Calculated properties

Measurements on Al2O3 (R-3c) find a volume of 8.48 Å³/atom (diffraction). According to DFT-PBEsol, Al2O3 (aluminum oxide) in No. 62 (remark: doubtful: a label or description may not fit the structure that was computed) has a cell volume per atom of 10.9 Å³ per atom.

According to mBEEF, Na2CsSbSe4 in No. 121 (uniaxial [100] strain of +0.8%) has a cell volume per atom of 34.8 Å³ per atom.

At the r²SCAN+D3(BJ) level, CaPS3 in R-3 (+1.5% uniaxial strain along [1-100]) shows a cell volume per atom of 23.6 Å³ per atom.

As measured, unstrained Mn3P (I-4) has a volume of 12.13 Å³/atom (diffraction). At the DFT-PBEsol level, Mn3P (manganese phosphide) in No. 82 (uniaxial [001] strain of +1.6%) shows a cell volume per atom of 10.6 Å³ per atom.

According to DFT-PBEsol, MgTiN2 (magnesium titanium nitride) in No. 156 has a cell volume per atom of 10.8 Å³ per atom.

According to DFT-HSE06, V2Ag2MgBaO8 in No. 147 (uniaxial [0001] strain of -0.8%) has a cell volume per atom of 13.6 Å³ per atom.

According to DFT-HSE06, ψ-In2Au3 has a cell volume per atom of 21.2 Å³ per atom.

As measured, C16H8N2 (P-1) at ambient pressure has a volume of 10.40 Å³/atom (293 K, diffraction). According to r²SCAN+D3(BJ), C16H8N2 in No. 2 (P = 2 GPa) has a cell volume per atom of 9.1 Å³ per atom.

According to DFT-PBEsol, Pb6SSe4Te in P3m1 has a cell volume per atom of 28.7 Å³ per atom.

At the DFT-HSE06 level, CaCuZnGe2 (calcium copper zinc germanide) in No. 119 shows a cell volume per atom of 18.4 Å³ per atom.

At the SevenNet-0 (machine-learned potential) level, ScHf2VC4 (scandium hafnium vanadium carbide) in No. 10 shows a cell volume per atom of 11.7 Å³ per atom.

According to MEAM (force field), Pd3Ni13 in P-6m2 (at 5 GPa) has a cell volume per atom of 11.5 Å³ per atom.